Simulation summary

crystal & symmetry & system & method & remark & result & observed \\
\hline
Zn2GeSeS3 & Cm, No. 8 & - & evGW@r2SCAN & - & theoretical min. direct gap 4.078 eV & - \\
ZnZr & P4/mmm, No. 123 & - & r2SCAN+D3(BJ) & doubtful & ⟨vF⟩ 3.130 10⁵ m/s & - \\
WHf2B2 & P4/mbm, No. 127 & - & revTPSS & - & cell volume per atom 13.1 Å³ per atom & - \\
GaCoMn2 & F-43m, No. 216 & +2.4% equibiaxial strain in (111), other strain components zero & r2SCAN meta-GGA & without LO-TO splitting & highest phonon wavenumber at q = 0 (without LO–TO splitting) 273 1/cm & - \\
CdK2GeS4 & C2, No. 5 & - & r2SCAN meta-GGA & without LO-TO splitting & highest phonon wavenumber at q = 0 (without LO–TO splitting) 384 1/cm & - \\
MgRh5 & R32 & +2.4% biaxial strain in the (0001) plane & HSE12s & - & near-Fermi-level density of states (DOS, window half-width ≈ 0.2 eV) 0.966 states/eV per atom; total energy per atom referenced to zero strain 18.38 meV atom⁻¹; average in-plane normal stress (+ tensile, − compressive) 8.621 GPa & - \\
WCs3O3F3 & R3, No. 146 & - & mBEEF & - & heat of formation -2.74 eV atom⁻¹ & - \\
Ge7S2SeTe4 & R3m, No. 160 & - & HSE06 hybrid DFT & - & theoretical min. direct gap 0.902 eV & - \\
NiPt2W & Pmmm, No. 47 & - & HSE06 hybrid DFT & - & near-Fermi-level density of states (DOS, window half-width ≈ 0.2 eV) 0.508 states/eV per atom; ⟨vF⟩ 6.168 10⁵ m/s; G_VRH 138.4 GPa; polycrystalline Young's modulus (Hill) 359.2 GPa; Poisson's ratio (Voigt–Reuss–Hill average) 0.298; aggregate compressional wave velocity VP 5.061 km/s & - \\
IrLiS2 & R-3m, No. 166 & - & HSE06 hybrid DFT & - & heat of formation -0.86 eV atom⁻¹ & - \\
HgSr2As2 & Cmc21, No. 36 & - & GGA-PBEsol & - & compression modulus 43 GPa & - \\
Cs2K2Mg4SbAs3 & I4mm & -0.75% biaxial strain in the (001) plane & PBEsol+D3(BJ) & - & total energy per atom referenced to zero strain 0.609 meV atom⁻¹; average in-plane normal stress (+ tensile, − compressive) -0.467 GPa & - \\
Ca4Si2Se7S & Pm, No. 6 & - & PET-OMAD-S+D3(BJ) (machine-learned potential) & - & cell volume per atom 23.2 Å³ per atom & - \\
trinickel silicide & P63/mmc, No. 194 & - & r2SCAN meta-GGA & - & heat of formation -0.41 eV atom⁻¹ & Ni3Si (Pm-3m): formation enthalpy = -149 kJ/mol, or -0.386 eV/atom (298 K) \\
ZrAs2O6F2 & P-3m1, No. 164 & external pressure of 6 GPa & HSE06+D3 & - & ρ 4.589 g/cm³; average nearest-neighbour interatomic distance 1.693 Å; shortest center-to-vertex distance in the F coordination polyhedron 1.709 Å; longest F bond length in the first coordination shell 1.709 Å & - \\
NiRh2Zr & P4/mmm, No. 123 & - & SevenNet-l3i5 (machine-learned potential) & - & compression modulus 190 GPa & - \\
scandium tantalate & I-4m2, No. 119 & - & SCAN & - & cell volume per atom 13.1 Å³ per atom & - \\
NaHClBr & Cm, No. 8 & - & HSE06+BSE & - & ground-state direct-exciton binding energy 0.992 eV; lowest bright exciton energy 4.769 eV; RI at 589 nm (incl. excitons) 1.843 & - \\
RhIr3 & Cmmm & - & HSE06 hybrid DFT & - & near-Fermi-level density of states (DOS, window half-width ≈ 0.2 eV) 0.790 states/eV per atom; ⟨vF⟩ 7.363 10⁵ m/s & - \\
H4NBr phase III & - & uniaxially strained by +1.5% along [100] & r2SCAN+D3(BJ) & - & lowest zone-centre optic mode frequency (negative when imaginary) 72.08 1/cm & - \\
gadolinium scandate & Pnma, No. 62 & uniaxially strained by -2% along [001] & rigid-ion Morse (force field) & - & cell volume per atom 12.6 Å³ per atom & unstrained GdScO3 (Pnma): volume = 12.47 Å³/atom (diffraction) \\
thallium hexafluoroantimonate & R-3, No. 148 & - & DFT-LDA & - & electron band mass 1.14 mₑ & - \\
Hg6CdSe5Te2 & R3m, No. 160 & - & GGA-PBEsol & - & single-crystal elastic constant C44 12.18 GPa; Poisson's ratio (Voigt–Reuss–Hill average) 0.366; aggregate compressional wave velocity VP 2.946 km/s; speed of sound (shear waves, polycrystal) 1.354 km/s; Debye temperature from elastic constants 145.6 K & - \\
Pt2Mo-type Ni2Mo & - & -4.5% equibiaxial strain in (001), other strain components zero & r2SCAN meta-GGA & - & average nearest-neighbour interatomic distance 2.457 Å; shortest center-to-vertex distance in the Mo coordination polyhedron 2.480 Å; longest Mo bond length in the first coordination shell 2.508 Å & - \\
BiAsSe3 & R3m & - & vdW-DF3-opt1 & - & hole effective mass (harmonic mean over directions) 0.301 mₑ & - \\
Pt3Mg2Si & R-3m, No. 166 & keeping the Mg2Ni3Si lattice & AM05 & - & near-Fermi-level density of states (DOS, window half-width ≈ 0.2 eV) 0.244 states/eV per atom & - \\
NbCrN & P4/nmm & - & r2SCAN meta-GGA & without LO-TO splitting & highest phonon wavenumber at q = 0 (without LO–TO splitting) 573 1/cm & - \\
MoW2Ta & Immm, No. 71 & - & HSE06 hybrid DFT & - & theoretical E_gap 0.00 eV & - \\
Mg3GeO & Imma & - & HSE06 hybrid DFT & - & heat of formation -1.12 eV atom⁻¹ & - \\
Co3Ni2Rh & P4/mmm, No. 123 & - & vdW-DF-cx & - & theoretical E_gap 0.00 eV & - \\
ordered Hf0.75Ti0.25Ir & Imm2, No. 44 & - & GGA-PBEsol & - & lowest zone-centre optic mode frequency (negative when imaginary) 68.05 1/cm & - \\
Zn2Cd3S3Te2 & C2 & - & HSE06 hybrid DFT & - & theoretical E_gap 1.87 eV & - \\